Computed values

## ordered Hf₀.₂₅Ti₀.₇₅Si in P2₁/m, monoclinic, P21/m configuration, 40% heteroatomic pairs
LAK results
remark: doubtful: it includes the strain energy of another functional's geometry
formation energy: -0.72 eV/atom

## KBaI3 in R-3
PET-OMat-S+D3(BJ) (machine-learned potential) results
Voigt–Reuss–Hill shear modulus: 2.32 GPa
E_Hill: 6.52 GPa
relative energy vs. the P4/mbm polymorph: -75.96 meV per atom
Hill-averaged Poisson ratio: 0.404
polycrystalline P-wave velocity: 1.987 km/s
shear sound speed (polycrystalline): 0.797 km/s

## RuCo3Si4 in R3
DFT (PBEsol) results
formation energy: -0.69 eV/atom

## beta-Mo₂N, (001) plane strained biaxially by -1%
DFT (r2SCAN) results
DOS within ~0.2 eV of EF: 0.671 states/eV per atom
total energy per atom referenced to zero strain: 3.990 meV per atom
mean in-plane stress σ∥ (positive = tensile): -5.078 GPa

## ordered In₀.₅Ga₀.₅Te in I222, orthorhombic, +2.25% strain applied along the [100] axis
DFT (PBE) results
atomic volume: 31.3 A^3/atom

## Heusler MnFe₂Ge
DFT (PBEsol) results
atomic volume: 11.1 A^3/atom

## LiHgP in F-43m, +3% biaxial strain in the (111) plane
DFT (PBE) results
atomic volume: 20.3 A^3/atom

## MoSTe in P3m1, trigonal, (0001) plane strained biaxially by +1%
PBE+D3(BJ) results
DOS within ~0.4 eV of EF: 0.110 states/eV per atom
total energy per atom referenced to zero strain: 2.403 meV per atom
mean in-plane stress σ∥ (positive = tensile): 2.030 GPa

## purple plague (AuAl2) in Fm-3m, at 12 GPa
DFT (PBE) results
DOS within ~0.2 eV of EF: 0.281 states/eV per atom
average Fermi velocity: 11.27 10⁵ m/s

## CsTlBrF₂ in Imm2, orthorhombic, +2% strain applied along the [001] axis
DFT (PBE) results
calculated band gap Eg: 2.35 eV

## B2 ScAg in Pm-3m
DFT (r2SCAN) results
remark: without LO-TO splitting
top zone-centre optical mode: 164 1/cm

## ordered Sn₀.₁₂₅Si₀.₈₇₅ in P3m1, trigonal, (0001) plane strained biaxially by -1%
DFT (PBEsol) results
DOS within ~0.2 eV of EF: 0.110 states/eV per atom
total energy per atom referenced to zero strain: 2.489 meV per atom
mean in-plane stress σ∥ (positive = tensile): -1.906 GPa

## LiAlSi2N4 in I-4
DFT (r2SCAN) results
remark: doubtful: it includes the strain energy of another functional's geometry
formation energy: -1.31 eV/atom

## 2H-MoTe2 in P63/mmc, at 1 GPa
r²SCAN+rVV10 results
hole conductivity effective mass (directional harmonic mean): 1.309 m_0

## SrRuO₃ in P4/mbm, tetragonal
DFT (PBEsol) results
DOS within ~0.2 eV of EF: 0.491 states/eV per atom
largest on-site spin moment: 1.174 Bohr magnetons
measured: SrRuO3 (Pnma): ordered moment = 1.4 μB (for Ru, at a low temperature, by neutron diffraction, on a powder)

## SnReS₃Se in P3m1, trigonal, +2.4% strain applied along the [0001] axis
PBE+D3(BJ) results
atomic volume: 20.6 A^3/atom

## TaSb2PO10 in Amm2
PET-OMat-S (machine-learned potential) results
remark: without LO-TO splitting
top zone-centre optical mode: 1002 1/cm

## InScZnO₄ in R3m, rhombohedral, (0001) plane strained biaxially by +1%
DFT-LDA results
calculated smallest direct gap: 1.908 eV

## CsTi2P2 in I4/mmm
DFT (PBE) results
lowest ω_opt(Γ) (< 0 if imaginary): 46.79 1/cm

## CaSrZrSnO₆ in F4̄3m, cubic
rVV10 results
formation energy: -2.87 eV/atom

## VSn₂Se₆ in P3̄m1, trigonal, +3.38% shear, axes [112̄0] and [0001]
PBE+D3(BJ) results
mean nearest-neighbour (NN) spacing: 2.646 Å
minimum first-shell coordination distance d_min of Sn: 2.692 Å
maximum first-shell Sn–neighbour separation r_max: 2.713 Å

## HgZn3Se2Te2 in Pmm2, +1.5% uniaxial strain along [100], other dimensions held
DFT (PBEsol) results
mean nearest-neighbour (NN) spacing: 2.552 Å
minimum first-shell coordination distance d_min of Zn: 2.498 Å
maximum first-shell Zn–neighbour separation r_max: 2.625 Å

## Al₃P₂As in P3m1, trigonal
DFT-LDA results
atomic volume: 20.8 A^3/atom

## In₂Al₂As₃P in P1, triclinic
DFT (PBE) results
E − E(Fmm2 ordering): 0.772 meV per atom

## MgZn3O4 in Amm2, -0.8% uniaxial strain along [010]
DFT (PBEsol) results
calculated band gap Eg: 1.11 eV
measured: MgZn3O4 (alloy, P63mc): band gap = 3.83 eV (film, optical absorption)

## ordered InP₀.₅As₀.₅ in Pmn2₁, orthorhombic
PBE+D3(BJ) results
atomic volume: 27.3 A^3/atom

## W3MoS4Se4 in P3m1
GFN1-xTB (tight binding) results
calculated band gap Eg: 0.97 eV

## CaSb₂O₆ in P3̄1m, trigonal, using the PbSb₂O₆ cell parameters
GLLB-SC results
hole conductivity effective mass (directional harmonic mean): 5.236 m_0

## NiFe in R3̄m, rhombohedral, (0001) plane strained biaxially by +1.6%
DFT (PBE) results
lattice parameter a: 2.556 Å
length of lattice vector c: 12.29 Å
mass density: 8.207 g cm⁻³
mean nearest-neighbour (NN) spacing: 2.524 Å
minimum first-shell coordination distance d_min of Fe: 2.524 Å
maximum first-shell Fe–neighbour separation r_max: 2.556 Å
measured: unstrained NiFe (tetrataenite, P4/mmm): density = 8.28 g/cm³

## ZnCdAl₄Se₈ in C2, monoclinic
DFT (PBEsol) results
average electron effective mass: 0.18 m_0

## LaGa2 in P6/mmm
DFT-LDA results
DOS within ~0.2 eV of EF: 0.564 states/eV per atom
average Fermi velocity: 4.438 10⁵ m/s

## Ti₃VSi₄ in Pmmm, orthorhombic, +2.4% strain applied along the [100] axis
DFT (r2SCAN) results
DOS within ~0.2 eV of EF: 0.603 states/eV per atom